Crystal & Symmetry & Case & Theory & Remark & Result & experiment \\
\hline
intermetallic ThNi2 & P6/mmm, No. 191 & - & LDA (VWN) & - & density of electronic states g(E) within roughly 0.2 eV on either side of the Fermi level 1.110 states/eV per atom; mean carrier speed at the Fermi energy 2.932 10⁵ m/s & - \\
Ba2CaAs2 & Cmc21 & +1.2% biaxial strain in the (001) plane & DFT (PBEsol) & - & V/N 35.0 Å^3/atom & - \\
VSi & Fm-3m & - & CHGNet 0.3.0 (machine-learned potential) & - & GH 44.92 GPa; aggregate Young's modulus Y (VRH) 122.4 GPa; second-order elastic constant C11 381.5 GPa; second-order elastic constant C12 31.44 GPa; second-order elastic constant C44 8.97 GPa; ν_VRH 0.362 & - \\
MoGeSi & Pnma, No. 62 & -1.2% (001) biaxial strain & DFT (PBEsol) & - & computed bandgap energy 0.00 eV & - \\
CrCo2Al & Fm-3m & +1.5% biaxial strain in the (111) plane & MACE-MPA-0 (machine-learned potential) & - & strain-induced change in total energy 5.924 meV per atom; direction-averaged in-plane stress σip (positive for tension) 5.315 GPa & - \\
lead chloride & - & freestanding sheet, uniaxial Δa/a0 = -0.5%, with a the shortest lattice vector & RPBE & - & strain-induced change in total energy 0.176 meV per atom; σ2D (uniaxial, tensile positive) -0.087 N/m & - \\
Cs2CuInBr6 & I4/mmm & - & DFT (PBE) & - & calculated density 4.376 g/cc; ⟨dNN⟩ 2.824 Å; lattice constant a 8.118 Å; cell length c 10.64 Å; mean Cu-site bond distance (CN = 6) 2.822 Å & - \\
titanium ditelluride & - & freestanding sheet, strained +1.2% along both in-plane axes & CHGNet 0.3.0 (machine-learned potential) & - & strain-induced change in total energy 0.620 meV per atom; average in-plane stress σ2D (+ tensile, − compressive) 0.118 N/m & - \\
Li6S2ClI & P4/mmm & - & MACE-MPA-0 (machine-learned potential) & without LO-TO splitting & highest optical phonon frequency at Γ 577 cm-1 & - \\
ordered Nb0.5Ta0.5 & Pm-3m, No. 221 & - & rVV10 & without LO-TO splitting & highest optical phonon frequency at Γ 194 cm-1 & - \\
Y2GeSiO7 & Cm, No. 8 & - & DFT (PBE) & - & V/N 13.9 Å^3/atom & - \\
LiAg3O2 & Pn-3m & - & r2SCAN meta-GGA & - & enthalpy of formation -0.31 eV atom⁻¹ & - \\
Sn3VS8 (tin vanadium sulfide) & Pmm2, No. 25 & - & r2SCAN meta-GGA & - & magnetic moment 0.10 μB/atom & - \\
TaMoS4 (tantalum molybdenum sulfide) & - & freestanding sheet, strained -1.6% along both in-plane axes & WC & - & computed bandgap energy 0.00 eV & - \\
RbO3Cl & P21/m & - & DFT (PBEsol) & without LO-TO splitting & highest optical phonon frequency at Γ 933 cm-1 & - \\
elpasolite cesium silver bismuth chloride & - & - & PW91 & - & computed Eg^dir 2.742 eV & - \\
Ga3AsSb2 & Imm2, No. 44 & +1.6% (001) biaxial strain & MACE-MPA-0 (machine-learned potential) & - & strain-induced change in total energy 2.885 meV per atom; direction-averaged in-plane stress σip (positive for tension) 1.032 GPa & - \\
Ga2Al2SbAs3 & Cm, No. 8 & - & HSE06@PBE & - & computed bandgap energy 1.20 eV & - \\
wurtzite gallium antimonide & - & under +3.38% shear between [1-100] and [11-20] & r2SCAN+D3(BJ) & without LO-TO splitting & highest optical phonon frequency at Γ 230 cm-1 & GaSb (F-43m): highest zone-centre phonon 226 cm⁻¹ (by Raman scattering, on a bulk sample) \\
4H-silicon carbide & P63mc, No. 186 & initial space group P63mc & DFT (PBE) & - & bulk modulus B 213 GPa & bulk modulus 220 GPa (4H, 300 K, adiabatic, from measured elastic constants) \\
β-germanium nitride & - & +2.4% (0001) biaxial strain & HSE06@PBE & - & computed Eg^dir 2.811 eV & - \\
FeNbTe4 (iron niobium telluride) & Pm, No. 6 & - & DFT (PBE) & - & computed bandgap energy 0.00 eV & - \\
Zr2CSi & Pmmn, No. 59 & under 12 GPa pressure & DFT (PBE) & - & V/N 15.1 Å^3/atom & - \\
Sr5MoV4O15 (strontium molybdenum vanadium oxide) & C2/m, No. 12 & - & PBE+U & - & magnetic moment 0.24 μB/atom & - \\